Crystal, Symmetry, Case, Theory, Remark, Result, expt.
Li2Mg4Hf9N14, No. 164, -, "r2SCAN+rVV10, for the best-conducting or the mean polarisation", above a zero of ε1 at 0.44 eV that is too damped to count, energy of the lowest-lying plasmon mode for the most conducting or the mean polarization 2.47 eV, -
NbRh, No. 123, -, DFT-PBEsol, -, logarithmic average phonon frequency ω_log 13.4 meV; clean-limit London penetration depth 34 nm; coherence length ξ of the defect-free superconductor 91 nm; Fermi-surface variation of the superconducting energy gap Δ 58 %; λ⟨ω²⟩ 207 meV², -
TbBiNb2O8, No. 3, -, DFT-r2SCAN, -, εs 31.8, -
LiGa2SbO6, R3, -, DFT-PBE, -, mean atomic volume 10.5 Å³/atom, -
ZrZnAl2, No. 123, -, DFT-r2SCAN, -, E_form -0.52 eV/atom, -
NaMg(HCO2)3, No. 198, -, DFT-r2SCAN, -, mean refractive index change per unit pressure 12.74 10⁻³ per GPa; highest photoelastic stress coefficient 7.99 per TPa; highest AO figure of merit for longitudinal acoustic waves 2.98 10⁻¹⁵ s³/kg; maximum Brillouin figure of merit n⁷p²/(ρv) 97.4 10⁻⁹ m² s/kg, -
Ba3Pb5S8, R3m, start: r²SCAN, GW (G0W0@r2SCAN), -, theoretical electronic band gap 2.27 eV, -
chalcopyrite AgGaS2, -, -, DFT-HSE06, -, E_form -0.64 eV/atom, "formation enthalpy -0.7846 eV/atom (298 K, EMF)"
CsRb3NaH5, R3m, -, r2SCAN+rVV10, -, magnetic moment 0.00 Bohr magnetons per atom, -
CsNa4PbSb, No. 160, -, DFT-r2SCAN, -, theoretical electronic band gap 0.00 eV, -
hexagonal ZrP, -, -, DFT-r2SCAN, -, mean atomic volume 18.7 Å³/atom, ZrP (Fm-3m): volume 18.30 Å³/atom (diffraction)
alpha-Sr2P2O7, -, -, DFT-r2SCAN, -, mean atomic volume 14.4 Å³/atom, volume 14.34 Å³/atom (diffraction)